Computed values

DFT-PBE run on body-centered tetragonal ZnO, +2% uniaxial deformation along [001] (remark: without LO-TO splitting) finished: highest zone-center phonon frequency = 541 cm⁻¹ [experiment: ZnO (P63mc): highest zone-centre phonon 552 cm⁻¹ (the silent B1 mode, at 10 K, by inelastic neutron scattering, on a single crystal)]
LAK run on body-centered tetragonal Sn in I4/mmm, No. 139 finished: density of states within about 0.2 eV of the Fermi level = 0.529 states/eV per atom, mean Fermi velocity = 15.33 10⁵ m/s
DFT-r2SCAN run on SrSi in Pnma finished: density of states within about 0.2 eV of the Fermi level = 0.238 states/eV per atom
DFT-PBEsol run on MgZn3O4 in P3m1, No. 156, biaxially strained by -3.6% in the (11-20) plane, cell otherwise fixed finished: hole mass (harmonic mean over directions) = 0.780 m_e, energy relative to the unstrained cell = 31.63 meV/atom, mean in-plane stress, positive in tension = -12.26 GPa
CHGNet 0.3.0 (machine-learned potential) run on ReCoP in Pnma, No. 62, +2.25% shear deformation between [010] and [100] (remark: doubtful: it relaxed to a cell whose proportions differ from the given one's by over 8%) finished: energy relative to the unstrained cell = -0.019 meV/atom, shear stress = 0.082 GPa
MACE-MPA-0 (machine-learned potential) run on Cd4HfSnO8 in P2/m, No. 10, -0.5% (010) biaxial strain finished: energy relative to the unstrained cell = 0.535 meV/atom, mean in-plane stress, positive in tension = -1.295 GPa
DFT (LDA) run on WMo3N4 in P63mc, No. 186, -1% (0001) biaxial strain finished: density of states within about 0.4 eV of the Fermi level = 0.398 states/eV per atom
rev-vdW-DF2 run on ZnFeSe2 in P-4m2, No. 115, +2% uniaxial deformation along [001] finished: lattice constant a = 3.952 Å, lattice constant c = 5.483 Å, density = 5.412 g/cm³, mean distance to the nearest neighbour = 2.483 Å, shortest distance from Se to its first shell of neighbours = 2.483 Å, longest distance from Se to its first shell of neighbours = 2.483 Å
revTPSS run on Pt3IrGe2Si2 in Pm, No. 6 (remark: doubtful: it includes the strain energy of another functional's geometry) finished: formation energy = -0.62 eV per atom
DFT-PBEsol run on CdInGaS4 in P222, No. 16 finished: shear modulus (Hill average) = 19.71 GPa, Young's modulus (Hill average) = 51.18 GPa, Poisson's ratio (Hill average) = 0.298, longitudinal speed of sound in a polycrystal = 4.010 km/s, transverse speed of sound in a polycrystal = 2.151 km/s
DFT-HSE06 run on HfZrN2Cl2, 2D form finished: calculated smallest direct gap = 3.424 eV
DFT-PBEsol run on In2AlP2As in Cm, No. 8, +2% [010] uniaxial strain, lateral dimensions fixed (remark: without LO-TO splitting) finished: highest zone-center phonon frequency = 405 cm⁻¹
DFT-PBE run on Mg2WB6 in P6/mmm, No. 191 finished: formation energy = -0.20 eV per atom
LAK run on MoSiC2 in P3m1, No. 156 finished: density of states within about 0.2 eV of the Fermi level = 0.447 states/eV per atom
r2SCAN+D3(BJ) run on Zn4TeSe3 in P-43m, at 8 GPa finished: hole mass (harmonic mean over directions) = 0.270 m_e
PET-OMat-S (machine-learned potential) run on PbSnSTe in Pmmn, No. 59, -1.2% uniaxial deformation along [001] (remark: without LO-TO splitting) finished: highest zone-center phonon frequency = 164 cm⁻¹
DFT-PBEsol run on SnSiC2 in P3m1 finished: volume = 13.0 Å³ per atom
DFT-PBEsol run on NiAg in Cmmm, No. 65 (remark: doubtful) finished: density of states within about 0.2 eV of the Fermi level = 1.008 states/eV per atom, spin polarisation near the Fermi level = -39.29 %
DFT-r2SCAN run on 6H-SiC in P63mc, +1.5% biaxial strain in the (0001) plane finished: mean electron effective mass = 0.43 electron masses [experiment: unstrained SiC (6H, P63mc): electron mass 0.69 m_e]
GFN1-xTB (tight binding) run on TaSi5C6 in P3m1, No. 156 finished: volume = 11.7 Å³ per atom
DFT-r2SCAN run on HfTiSi4 in Amm2, +1.5% uniaxial strain along [100] finished: density of states within about 0.2 eV of the Fermi level = 0.212 states/eV per atom
DFT-r2SCAN run on InI3, 2D form finished: calculated band gap = 2.23 eV
DFT-PBEsol run on Nb3RuN4 in P3m1, No. 156, +1.5% (0001) biaxial strain finished: density of states within about 0.2 eV of the Fermi level = 0.459 states/eV per atom, energy relative to the unstrained cell = 6.128 meV/atom, mean in-plane stress, positive in tension = 6.031 GPa
PBE0 run on ScBN2 in P3m1, No. 156 finished: calculated band gap = 3.85 eV